[r2SCAN+rVV10] V₃RhH (Ama2): atomic volume = 11.1 Å³ per atom
[r2SCAN+rVV10] ordered ZrSe₁.₅S₁.₅ (Pm): atomic volume = 22.9 Å³ per atom
[HSE06] AgZnF₃ (R3̄c): atomic volume = 12.8 Å³ per atom [experiment: AgZnF3 (Pm-3m): volume 11.77 Å³/atom (diffraction)]
[r2SCAN] Ag₂(NO₃)Cl (Pnma): atomic volume = 14.9 Å³ per atom [experiment: volume 15.18 Å³/atom (diffraction)]
[r2SCAN+rVV10] AgZrTe5 (Cmcm): atomic volume = 31.8 Å³ per atom
[r2SCAN+rVV10] Hg₃Sb₂O₆ (P3̄1m): atomic volume = 22.4 Å³ per atom
[r2SCAN] Ti₃AlO (Pm3̄m): atomic volume = 13.8 Å³ per atom
[PBEsol] Ca2PbCl6 (P-31m): atomic volume = 30.7 Å³ per atom
[PBEsol] SrAlSi (P6₃/mmc): atomic volume = 24.1 Å³ per atom
[r2SCAN] potassium tetraoxorhenate(VII) (P2₁/m): atomic volume = 17.8 Å³ per atom [experiment: KReO4 (I41): volume 16.84 Å³/atom (diffraction)]
[r2SCAN] ScV₂B₄C (R3̄m): atomic volume = 8.8 Å³ per atom
[r2SCAN] SrZnPH (P3m1): atomic volume = 17.4 Å³ per atom
[r2SCAN] LiSrHS (P4/nmm): atomic volume = 17.2 Å³ per atom
[r2SCAN] Li₄IrH₃ (P3̄m1): atomic volume = 9.0 Å³ per atom
[rev-vdW-DF2] Na₂TiOBr₄ (Imm2): atomic volume = 26.3 Å³ per atom
[r2SCAN] Li2PtSi (F-43m): atomic volume = 12.6 Å³ per atom
[r2SCAN] LiPt₂Zn (P4/mmm): atomic volume = 13.3 Å³ per atom
[r2SCAN+rVV10] GeICl (P6₃mc): atomic volume = 30.1 Å³ per atom
[r2SCAN+rVV10] NaAg₃Br₄ (Pm3̄m): atomic volume = 23.9 Å³ per atom
[r2SCAN+rVV10] HgAsO₃ (P6₃/mcm): atomic volume = 15.6 Å³ per atom
[r2SCAN] Na₃Y(BO₃)₂ (P2₁/c): atomic volume = 12.1 Å³ per atom [experiment: volume 12.17 Å³/atom (diffraction)]
[r2SCAN] Na₁₃Mg₄(CO₃)₈Cl₅ (F23): atomic volume = 12.8 Å³ per atom
[r2SCAN] CsRb₂Li₃Sb₂ (R3̄m): atomic volume = 37.3 Å³ per atom
[r2SCAN] RaPdO₂ (Cmcm): atomic volume = 20.3 Å³ per atom